Computed values

compound	symmetry	case	theory	remark	result	experimental value
L12 Pt3Sn	Pm-3m, #221	-	PET-OMat-S (machine-learned potential)	-	formation energy -0.38 eV/atom	formation enthalpy = -200 kJ/mol, or -0.52 eV per atom (give or take 0.022, at 298 K, by direct calorimetry)
(100)-oriented BaLaNO surface	Pca21, #29	11.1 Å thick film	r2SCAN+D3(BJ)	-	electron affinity 1.00 eV	-
Au3SnSb2	I4/mmm	(100) surface, 4.0 Å film	HSE06	-	calculated band-gap energy 0.00 eV	-
CaYRhGa	Amm2, #38	-	r2SCAN+rVV10	-	density of states N(E) averaged over approximately E_F ± 0.4 eV 0.655 states/eV per atom	-
Hf3ZrBi2P2	P3m1, #156	-	PBEsol	-	volume per atom 20.9 Å³/atom	-
Na4LiRuO4	C2, #5	-	HSE06	-	calculated band-gap energy 3.05 eV	-
Cd5S3SeTe	Imm2, #44	-	HISS	-	calculated band-gap energy 1.69 eV	-
C54 TiSi2	Fddd	Pd substituting for Si, 1 in 24	SCAN+rVV10	-	density of states N(E) averaged over approximately E_F ± 0.4 eV 0.427 states/eV per atom	-
(100)-oriented barium copper sulfur fluoride surface	P4/nmm, #129	4.0 Å thick film	HSE06	-	ionization energy 4.44 eV	-
IrCo2Ni	-	(11-20) thin film, about 8 Å thick, with ruthenium in place of the outermost cobalt	HSE06	-	calculated band-gap energy 0.00 eV	-
Ca2CdBi2	Cmc21, #36	-	r2SCAN	-	formation energy -0.81 eV/atom	-
Ba4BiTeO	Cmcm, #63	neutral vacant Ba site (VBa) (13-fold site), periodic cell with 28 atoms	PBEsol	doubtful: it relaxed to a cell whose proportions differ from the given one's by over 8%	density of states N(E) averaged over approximately E_F ± 0.4 eV 0.458 states/eV per atom	-
MgZnGaAl2	I4mm	In substituting for Mg, 1 in 5	r2SCAN	-	density of states N(E) averaged over approximately E_F ± 0.4 eV 0.208 states/eV per atom	-
Fe3Ni	Fm-3m	-	PBEsol	-	length of lattice vector a 5.620 Å; density 8.464 g cm⁻³; mean nearest-neighbor separation 2.434 Å; average distance between Ni and its 8 nearest neighbours 2.434 Å	-
Al2SiTe	I-42d, #122	-	HSE06	-	length of lattice vector a 5.946 Å; lattice parameter c 11.90 Å; density 3.310 g cm⁻³; mean nearest-neighbor separation 2.507 Å; average distance between Si and its 4 nearest neighbours 2.430 Å	-
(11-20)-oriented CsCeS2 surface	R-3m, #166	4.2 Å thick film	rMS-RPBEl	-	maximum spin magnetic moment on a single atom 0.930 μB	-
Cd2Hg2STe3	Pmm2	neutral H interstitial, 32-atom cell, from the pure elements	r2SCAN	-	defect formation energy 0.95 eV	-
NaBaScSi2O7	P21/m, #11	neutral vacant O site (VO) (site 4 of 5), periodic cell with 24 atoms	PBEsol	-	calculated max. energy gap near E_F 2.810 eV; calculated energy gap between occupied and unoccupied states 2.810 eV	-
Cu2Ru3O8	C2/m	(100) surface, 14.1 Å film	r2SCAN	-	surface formation energy 0.41 J m-2	-
Pt4SeS5Te2	P1, #1	-	r2SCAN+D3(BJ)	-	average distance between S and its 3 nearest neighbours 2.436 Å	-
LiYS2	I41/amd, #141	-	LDA	-	formation energy -2.02 eV/atom	-
(11-20)-oriented Na6AsBi surface	P-6m2, #187	5.2 Å thick film	r2SCAN	-	surface formation energy 0.31 J m-2	-
nickel orthosilicate spinel	-	W-for-Ni substitution (WNi), 12.5% W-doped	HSE06	doubtful: differences from other cells or methods may come from unequal k-meshes, smearings or other settings	maximum spin magnetic moment on a single atom 1.759 μB	-
Ti2Ir5Rh	I4/mmm, #139	-	LDA	doubtful: it includes the strain energy of another functional's geometry	formation energy -0.72 eV/atom	-